formula  space group  case  functional  remark  result  experiment
ordered GeSe$_{0.5}$Te$_{0.5}$  R3m, rhombohedral  2D sheet, 2 layers  rev-vdW-DF2  -  mean NN distance 2.687 Å; thickness excluding van der Waals radii 13.48 Å; average spacing between adjacent layers 8.167 Å  -
Y$_2$NO  R$\bar{3}$m, rhombohedral  substitutional Cl impurity at the N site, 1 in 7  HSEsol  -  density of electronic states g(E) within roughly 0.4 eV on either side of the Fermi level 0.210 states/eV per atom  -
CrRuIrGa  F$\bar{4}$3m, cubic  -  PET-OMat-S (machine-learned potential)  not the ground state  aggregate compressional wave velocity V$_P$ 5.521 km/s; S-wave velocity of the polycrystalline material 2.971 km/s; elastic-constant Debye temperature T$_D$ 411.8 K  -
ordered In$_{0.25}$Ga$_{0.75}$N  Pmm2, orthorhombic  substitutional P impurity at the N site (next to 2 Ga and 2 In), 1 in 16  B1WC  -  calculated widest band gap in the vicinity of the Fermi level 1.443 eV; calculated energy separation between the highest filled and lowest empty states 1.443 eV  In0.25Ga0.75N (alloy, wurtzite, P63mc): band gap 2.71 eV (film, spectroscopic ellipsometry)
Cs$_2$Na$_4$CuAgO$_4$  Cmmm, orthorhombic  -  r2SCAN meta-GGA  doubtful  m$_e$* 0.54 m_e  -
Ti$_2$RhSi$_2$  P4/mbm, tetragonal  neutral Si antisite on the Rh site, 30-atom cell, from the pure elements  PET-OMat-S (machine-learned potential)  -  E$_{form}$ 2.6 eV  -
MgGa$_6$Al  P4/mmm, tetragonal  substitutional Sn impurity at the Ga site (next to 8 Ga and 4 Mg), 8.33% Sn  HSE06 hybrid DFT  -  density of electronic states g(E) within roughly 0.4 eV on either side of the Fermi level 0.331 states/eV per atom  -
Ba$_2$AuAs  Immm, orthorhombic  -  r2SCAN meta-GGA  -  Voigt–Reuss–Hill shear modulus 22.55 GPa; E$_{Hill}$ 56.79 GPa; Poisson's ratio from the Hill-averaged bulk and shear moduli 0.259; aggregate compressional wave velocity V$_P$ 3.115 km/s; S-wave velocity of the polycrystalline material 1.776 km/s; elastic-constant Debye temperature T$_D$ 185.6 K  -
tetragonal VIr  -  -  HSE06 hybrid DFT  -  density of electronic states g(E) within roughly 0.4 eV on either side of the Fermi level 0.781 states/eV per atom  -
(100) Sc$_2$Pt$_5$Zn surface  Pbam, orthorhombic  13.9 Å film  HSEsol  doubtful: it includes the strain energy of another functional's geometry  surface energy σ 2.3 J m-2  -
MgZn$_2$S$_3$  Pmn2$_1$, orthorhombic  substitutional Sb impurity at the S site (next to 1 Mg and 3 Zn), 1 in 12  DFT-LDA  doubtful  total spin moment per cell 0.328 Bohr magnetons; largest local magnetic moment (spin contribution) 0.148 Bohr magnetons  -
Hf3NbCN2  I4mm  W substituting for Hf (4-fold site), 1 in 15  HSE06 hybrid DFT  -  density of electronic states g(E) within roughly 0.4 eV on either side of the Fermi level 0.314 states/eV per atom  -